Simulation summary

Within rMS-RPBEl, tetragonal SrAgCuSi<sub>2</sub> (I-4m2, No. 119) is found to have a volume of 18.9 Å³ per atom.
Within r2SCAN, CaAlAs (I4/mmm) is found to have a volume of 21.5 Å³ per atom.
omega-phase Ti was studied in MACE-MPA-0 (machine-learned potential), where its volume equals 17.0 Å³ per atom. As measured, Ti (P63/mmc) has a volume of 17.64 Å³/atom (diffraction).
monoclinic Pt<sub>3</sub>Pd<sub>6</sub>TlCd<sub>2</sub> (C2/m, No. 12) was studied in MACE-MPA-0 (machine-learned potential), where its volume equals 16.8 Å³ per atom.
GaSiCN (P3m1) was studied in WC, where its volume equals 11.0 Å³ per atom.
tetragonal RbMgH<sub>2</sub>F (P4/mmm, No. 123) was studied in r2SCAN, where its volume equals 13.6 Å³ per atom.
Within r²SCAN+SOC, tetragonal HfPdCuSn<sub>2</sub> (I-4m2, No. 119) is found to have a volume of 19.2 Å³ per atom.
monoclinic Na<sub>2</sub>AuCoO<sub>4</sub> (Cm, No. 8) ((100)-plane biaxial strain: +1.5%) was studied in r²SCAN+rVV10, where its volume equals 13.8 Å³ per atom.